DFT results

* CdO (space group I4/m): HSE06 unit cell dimension a 9.068 Å, unit-cell parameter c 3.763 Å, volumetric mass density 5.514 g/cm³, average nearest-neighbor distance 2.122 Å, shortest Cd–neighbor distance in the first coordination shell 2.122 Å, maximum distance from Cd to its first-shell neighbors 2.227 Å [expt.: CdO (rock salt, Fm-3m): density 8.2386 g/cm³ (300 K, X-ray density)]
* TaMo5 (space group Cmmm), at 5 GPa: r²SCAN unit cell dimension a 4.457 Å, b 9.462 Å, unit-cell parameter c 4.462 Å, volumetric mass density 11.66 g/cm³, average nearest-neighbor distance 2.719 Å, shortest Mo–neighbor distance in the first coordination shell 2.705 Å
* BiAsS (space group No. 12), at 1 GPa: r2SCAN+D3(BJ) unit cell dimension a 5.562 Å, b 5.509 Å, unit-cell parameter c 9.730 Å, volumetric mass density 7.040 g/cm³, average nearest-neighbor distance 2.614 Å, average nearest-neighbor distance at the 4-coordinate S site 2.807 Å
* TiAg (space group No. 51), -1.2% biaxial strain in the (010) plane: r²SCAN unit cell dimension a 4.603 Å, b 2.949 Å, unit-cell parameter c 5.010 Å, volumetric mass density 7.607 g/cm³, average nearest-neighbor distance 2.848 Å, shortest Ag–neighbor distance in the first coordination shell 2.843 Å
* ZnPSe2S (space group No. 2): r2SCAN+D3(BJ) unit cell dimension a 6.107 Å, b 6.183 Å, unit-cell parameter c 7.475 Å, volumetric mass density 4.386 g/cm³, average nearest-neighbor distance 2.201 Å
* CaZn7O8 (space group No. 156): GGA-PBEsol unit cell dimension a 6.585 Å, unit-cell parameter c 5.254 Å, volumetric mass density 5.267 g/cm³, average nearest-neighbor distance 1.977 Å
* ScZnAlO4 (space group No. 160), -1.2% uniaxial strain along [0001]: r²SCAN unit cell dimension a 3.234 Å, unit-cell parameter c 25.01 Å, volumetric mass density 4.428 g/cm³, average nearest-neighbor distance 1.919 Å, shortest Al–neighbor distance in the first coordination shell 1.849 Å, maximum distance from Al to its first-shell neighbors 1.867 Å
* Cd2SnPbGe2P2As2 (space group No. 1), +0.8% biaxial strain in the (100) plane: r²SCAN unit cell dimension a 6.362 Å, b 6.603 Å, unit-cell parameter c 6.704 Å, volumetric mass density 6.085 g/cm³, average nearest-neighbor distance 2.531 Å, shortest P–neighbor distance in the first coordination shell 2.423 Å
* CNH6F (space group No. 160): r2SCAN+D3(BJ) unit cell dimension a 4.416 Å, volumetric mass density 1.156 g/cm³, average nearest-neighbor distance 1.127 Å
* ScAgSe2 (space group No. 160): HSE06 unit cell dimension a 3.932 Å, unit-cell parameter c 21.46 Å, volumetric mass density 5.388 g/cm³, average nearest-neighbor distance 2.639 Å [expt.: ScAgSe2 (orthorhombic, AgErSe2 type, P212121): density 5.33 g/cm³ (X-ray density)]
* AlB2-type CaSi2 (space group P6/mmm), at 2.5 GPa: r²SCAN unit cell dimension a 4.005 Å, unit-cell parameter c 4.232 Å, volumetric mass density 2.719 g/cm³, average nearest-neighbor distance 2.586 Å, shortest Si–neighbor distance in the first coordination shell 2.312 Å, maximum distance from Si to its first-shell neighbors 2.312 Å [expt.: CaSi2 (R-3m) at ambient pressure: density 2.5 g/cm³ (298 K)]
* KRhF6 (space group No. 148), at 5 GPa: r²SCAN unit cell dimension a 7.078 Å, unit-cell parameter c 6.857 Å, volumetric mass density 4.287 g/cm³, average nearest-neighbor distance 1.964 Å, shortest Rh–neighbor distance in the first coordination shell 1.861 Å, maximum distance from Rh to its first-shell neighbors 1.861 Å [expt.: KRhF6 (R-3) at ambient pressure: a = 7.46 Å (powder XRD)]